Computed values

Cu₂GeTe₂Se in Imm2, no. 44
functional: r²SCAN
bulk modulus: 59 GPa

CdI2-type SiS2 in P-3m1
functional: HSE06+D3
computed energy gap: 2.23 eV

Ga2TeSe in P-6m2
functional: a fit to the RPA's screening (on r2SCAN's bands)
screening wavenumber: 1.17 Å⁻¹

BeZnSi₂P₄ in I4̄, no. 82, temperature: 300, grain: 20, mass of: Zn, mass: 112.4
functional: Boltzmann equation in r2SCAN, with Zn's mass set to 112.4
coherence fraction κ_C/(κ_P + κ_C) at 300 K from r2SCAN BTE calculations with one element's mass modified: 0.19 %
four-phonon scattering fraction for heat-carrying modes at 300 K from the Boltzmann transport equation with r2SCAN and an altered atomic mass for one element: 4.9 %
mean free path Λ_50 at which the normalized cumulative κ_lat reaches 0.5 (r²SCAN BTE, one element's mass modified, T = 300 K): 571.2 nm
BTE-calculated LTC along the a axis at 300 K using r2SCAN with one element assigned a different mass: 31.32 W/m·K
b-axis lattice thermal conductivity at 300 K (BTE, r2SCAN) with the atomic mass of one element changed: 31.32 W/m·K
r²SCAN Boltzmann transport lattice thermal conductivity κ_lat along c at 300 K with an artificial mass for one element: 28.19 W/m·K

alpha-thorium dicarbide in C2/c, no. 15
functional: r²SCAN
volume: 15.7 Å3/atom
experiment: volume = 14.69 Å³/atom (diffraction)

lithium strontium orthosilicate in I4̄2m, no. 121
functional: r²SCAN
clamped-ion permittivity ε_∞ computed with the r2SCAN functional: 2.87

Sr₃Zn₂P₄ in C2/m, no. 12
functional: r²SCAN
cutoff MFP giving half of the total lattice thermal conductivity at 300 K by the BTE with the r2SCAN meta-GGA: 31.5 nm
four-phonon scattering rate of heat-carrying phonons normalized to their total rate at 300 K (Boltzmann equation, r2SCAN functional): 5.0 %

(101̄2) MgNi₂F₆ surface in P3̄1m, no. 162
functional: r2SCAN+U
surface energy per unit area: 0.86 J/m2

Ni13Zn3 in Im-3m
functional: r²SCAN
mass density: 9.14 g cm⁻³
ΔE vs. competing phases: 20 meV atom⁻¹
E_coh: 4.13 eV/atom
electronic DOS g(E_F): 0.88 per eV per atom

YNi3ZnAl in P2/m
functional: r2SCAN, for the best-conducting or the mean polarisation
remark: above a zero of ε1 at 5.47 eV that is too damped to count
lowest plasmon energy for the most conductive or the average polarisation: 14.41 eV

Li₂B₃O₄F₃ in P2₁2₁2₁, no. 19
functional: r2SCAN+rVV10
computed energy gap: 7.18 eV

Sr₂BeSi₂O₇ in P4̄2₁m, no. 113
functional: r²SCAN
formation enthalpy: -3.22 eV/atom